Calculated properties

DFT (LDA) run on cubic V4GaS8, -1.2% uniaxial strain along [001] (remark: doubtful: the average over energy may be far from the value at the Fermi level itself, and can even change the other way) finished: density of states within about 0.4 eV of the Fermi level = 0.525 states/eV per atom, spin polarisation near the Fermi level = -9.81 %
MS2 run on PbHfO3 (lead hafnium oxide) (P4mm, no. 99), on the lattice of PbTiO3 (remark: doubtful: it relaxed to a cell whose proportions differ from the given one's by over 8%) finished: calculated smallest direct gap = 2.558 eV [lab value: unstrained PbHfO3 (perovskite, Pbam): band gap 3.4 eV (optical measurement)]